La2Ce2O7 (Fd-3m, no. 227) by HSE06 => volume 15.7 Å³/atom
Fe3Al2B2 (Cmmm, no. 65), (111) facet, spin-unpolarized by r2SCAN => work function Φ 4.97 eV
Ag2BiCuSe4 (I-42m, no. 121), (101) facet by r²SCAN+rVV10 => γ_surf 0.39 J m⁻²
LiSrBS3 (Pnma, no. 62) by an optimally tuned hybrid (PBE-based) => tuned SR EXX fraction 35.9 %, spread of the Wannier function used for tuning 5.12 Å²
BiMn2O6 (P-31m, no. 162) by r2SCAN => rigidity modulus 90 GPa, Young's modulus (Y) 231 GPa
K2Au3 (Immm, no. 71) by r2SCAN => rigidity modulus 17 GPa, Young's modulus (Y) 44 GPa
ZnSnAsP (I212121), interstitial S by the study of a defect (r²SCAN, against HSE06's band edges) => formation energy of the defect with the Fermi level at mid-gap, under growth conditions that favour it 2.35 eV, ΔE_f of the interstitial (E_F at mid-gap, μ of the pure element) 1.23 eV
BiSnTe3 (P-31m) by r²SCAN+rVV10 => net spin moment 0.00 μ_B/atom
TmAgTe2 (P-42_1m, no. 113), (100) facet by r²SCAN+rVV10 => γ_surf 0.63 J m⁻²
Ti8Si (I4/mmm, no. 139), (001) facet by r2SCAN => γ_surf 1.88 J m⁻²
thenardite-type Cd2SiO4 by r²SCAN, of the electrons alone, at long wavelengths => Δn 0.072, index of refraction (n) 1.916 [lab value: size of the birefringence = 0.014 (at 589 nm)]
CoTa2O6 (P42/mnm) by HSE06 => volume 11.4 Å³/atom [lab value: volume = 11.43 Å³/atom (diffraction)]
ScCu3 (Pm-3m), (100) surface by the study of adsorption in HSE06+D4 (starting from r²SCAN's structures) => ΔE_ads of S (HSE06-D4) -3.32 eV
Ba7Sr8LaO16 (R-3m, no. 166) by r²SCAN0 => E_f -2.84 eV atom⁻¹
rock-salt ZrC by r2SCAN => K_0 231 GPa [lab value: bulk modulus = 209 GPa (ultrasonic)]
Na4Ge2Te5 (P-1, no. 2) by r2SCAN => net spin moment 0.00 μ_B/atom
NiAs-type MgTe, tellurium-site arsenic (As_Te) by the study of a defect (r²SCAN+rVV10, against HSE06's band edges, with one trapped carrier's self-interaction removed) => formation energy of the defect with the Fermi level at mid-gap, under growth conditions that favour it 0.51 eV
Al31SbN32 (P-43m, no. 215) by r2SCAN => net spin moment 0.00 μ_B/atom
TiSeCl (P2_1/m, no. 11) by HSE06+D3 => E_f -1.56 eV atom⁻¹
Sr5Al9 (R-3m, no. 166) by r2SCAN => volume 25.2 Å³/atom [lab value: volume = 25.47 Å³/atom (diffraction)]
γ-In2S3 by r²SCAN+rVV10 => E_f -0.74 eV atom⁻¹ [lab value: In2S3 (I41/amd): formation enthalpy = -355.6 kJ/mol, or -0.7371 eV/atom (298 K)]
Ru2B3 (P63/mmc) by LDA => net spin moment 0.00 μ_B/atom
Ca3Ti2O7 (Cmc2_1, no. 36) by r²SCAN+rVV10 => net spin moment 0.00 μ_B/atom
chalcopyrite ZnSnAs2 by r2SCAN => volume 25.3 Å³/atom [lab value: volume = 25.04 Å³/atom (diffraction)]